Simulation summary

| Crystal | Space group | System | Functional | Volume [Å³ per atom] | experiment |
|---|---|---|---|---|---|
| calcium carbide | I4/mmm, #139 | - | r2SCAN | 16 | CaC2 (P-1): volume 16.32 Å³/atom (diffraction) |
| GaAlNAs | R3m, #160 | - | PET-OMAD-S (machine-learned potential) | 16 | - |
| Sc4YN5 | I4/mmm | - | PBE | 12 | - |
| TaHf2NbGe4 | Pmmm | - | PET-MAD-S 1.6 (machine-learned potential) | 18 | - |
| Zn₂Ge | Fd3̄m, #227 | - | PET-OMat-S (machine-learned potential) | 17 | - |
| Hf₃Nb₃Al₆C₁₀ | P3̄m1, #164 | - | PBEsol | 11 | - |
| Mg₂Zn₂S₂SeTe | P1, #1 | under biaxial strain of -3% in the (001) plane | PBE | 24 | - |
| SrAl₂TaO₆ | P4/mmm, #123 | at p = 2 GPa | LDA+SOC | 9 | - |
| cubic tin telluride | - | - | LAK | 35 | volume 31.45 Å³/atom (diffraction) |
| O3-sodium cobalt oxide | R3̄m, #166 | - | LAK | 10 | - |
| SiGe | Imm2, #44 | - | GFN1-xTB (tight binding) | 23 | - |
| Cr2BiCo3O8 | R-3m | - | PBE+U | 12 | - |
| B2 MgY | - | - | MACE-MPA-0 (machine-learned potential) | 28 | volume 27.65 Å³/atom (diffraction) |
| Ti₂HfCN₂ | I4/mmm, #139 | - | MACE-MPA-0 (machine-learned potential) | 11 | - |
| Ti₂TaW₃ | P3m1, #156 | under biaxial strain of +0.8% in the (0001) plane | PET-OMat-S (machine-learned potential) | 17 | - |
| In₃Al₂Sb₅ | Imm2, #44 | - | r2SCAN | 33 | - |